DFT results

Task: estimate the r2SCAN result for the (112̄0) GeSi₃C₃Sn surface (space group P3m1) (5.0-Å-thick slab).
Answer: calculated band gap 0.00 eV

Task: estimate the PBE result for the (100) GeSc₂Se₂Te₂ surface (space group Imm2) (5.6-Å-thick slab).
Answer: calculated band gap 0.48 eV

Q: What does PBEsol+D3(BJ) give for Li₄H₃O₃Cl (space group P2₁/m)?
A: The calculated band gap is 4.55 eV.

Task: estimate the LDA (VWN) result for a sheet of Tl2O (space group R-3m) (1 layer).
Answer: calculated band gap 0.90 eV

Q: What does HSE06 give for a (010) film of ScInN2 (about 9 Å thick)?
A: The calculated band gap is 2.41 eV.

Q: What does PBE give for the (110) surface of GeSiO4 (space group C2221) (15.0 Å film)?
A: The calculated band gap is 4.23 eV.

Q: What does PBEsol give for the Sc-Ta-Ga-Al compound ScTaGaAl (space group Pmm2)?
A: The calculated band gap is 0.00 eV.

Task: estimate the revPBE result for rock-salt TaC (space group Fm3̄m).
Answer: calculated band gap 0.00 eV

Task: estimate the GW (G₀W₀@PBE) result for Si₃GeC₂O₂S₂ (space group P1).
Answer: calculated band gap 3.59 eV

Q: What does HSE06@PBE give for Ca₂NI (space group R3̄m)?
A: The calculated band gap is 3.51 eV.

Q: What does HSE06@PBE give for the (111) face of cesium tin iodide Cs₂SnI₆ (space group Fm3̄m) (13.9-Å-thick slab)?
A: The calculated band gap is 1.21 eV.

Task: estimate the PBE result for SnSi₂Ge (space group P3m1).
Answer: calculated band gap 0.00 eV

Task: estimate the PBE result for the (010) surface of Au2S3 (space group Fdd2) (10.8 Å film).
Answer: calculated band gap 0.29 eV

Task: estimate the HSE06@PBE result for ZrSnSSe₃ (space group Cm).
Answer: calculated band gap 1.07 eV

Q: What does HSE06@PBE give for a 2D sheet of MoSSe (space group P3̄m1) (number of layers: 5)?
A: The calculated band gap is 1.15 eV.
Experiment gives MoSSe (P3m1) an optical gap of 1.78 eV (film, 1 layer, 0 K, photoluminescence of the neutral exciton).

Task: estimate the HSE06 result for Li₃PSe₄ (space group I4̄2m).
Answer: calculated band gap 2.89 eV

Task: estimate the rev-vdW-DF2 result for the (101̄0) wurtzite AlAs surface (space group P6₃mc) (10.4-Å-thick slab).
Answer: calculated band gap 1.62 eV
In the lab, bulk AlAs (F-43m) shows a band gap of 2.16 eV.

Task: estimate the LDA result for In₃PAs₂ (space group C222₁).
Answer: calculated band gap 0.00 eV
As measured, In3PAs2 (alloy, F-43m) has a band gap of 0.7 eV (0 K, transmission edge and photoluminescence).

Q: What does PBEsol+D3(BJ) give for a 2D sheet of gallium selenide GaSe?
A: The calculated band gap is 2.13 eV.

Task: estimate the HSE06@PBE result for the sodium barium phosphide NaBaP (space group P6̄2m).
Answer: calculated band gap 1.56 eV

Q: What does PW91 give for the (001) face of magnesium hafnium oxide MgHf₂O₅ (space group Cmcm) (10.5-Å-thick slab)?
A: The calculated band gap is 3.54 eV.

Task: estimate the HSE06 result for the hafnium titanium sulfide Hf₂TiS₆ (space group P1̄).
Answer: calculated band gap 1.29 eV

Task: estimate the PBE0@PBE result for Zn2SnGeS6 (space group R3).
Answer: calculated band gap 1.31 eV

Task: estimate the WC result for the (112̄0) Al₂PSb surface (space group R3m) (8.2-Å-thick slab).
Answer: calculated band gap 0.88 eV